Computed values

kagome iron germanide / r²SCAN (remark: without LO-TO splitting) / highest zone-center phonon: 304 cm-1 [expt.: FeGe (cubic B20, P213): highest zone-centre phonon 290 cm⁻¹ (single crystal, far-infrared reflectivity)]
BaAgScTe3 (No. 11) / r2SCAN+rVV10 (remark: without LO-TO splitting) / highest zone-center phonon: 225 cm-1
MnN2F4 (No. 12) / r2SCAN+U+rVV10 (remark: without LO-TO splitting) / highest zone-center phonon: 2420 cm-1
quasi-skutterudite Ca3Co4Sn13 / r²SCAN (remark: without LO-TO splitting) / highest zone-center phonon: 223 cm-1
ordered In0.25Al0.75N (No. 8) / r²SCAN (remark: without LO-TO splitting) / highest zone-center phonon: 742 cm-1
YbHCl (No. 129) / r²SCAN (remark: without LO-TO splitting) / highest zone-center phonon: 1049 cm-1
Sr3Mn2TaO9 (No. 164) / r2SCAN+U (remark: without LO-TO splitting) / highest zone-center phonon: 865 cm-1
ZrCoSn (No. 189) / r²SCAN (remark: without LO-TO splitting) / highest zone-center phonon: 259 cm-1
MgCrV(PO4)2F2 (No. 2) / r2SCAN+U (remark: without LO-TO splitting) / highest zone-center phonon: 1139 cm-1
SrCaTeSe (R3m) / r2SCAN+rVV10 (remark: without LO-TO splitting) / highest zone-center phonon: 211 cm-1
La5CuBi3 (P63/mcm) / r2SCAN+rVV10 (remark: without LO-TO splitting) / highest zone-center phonon: 126 cm-1
Ag(AsF6)F (Imma) / r²SCAN (remark: without LO-TO splitting) / highest zone-center phonon: 749 cm-1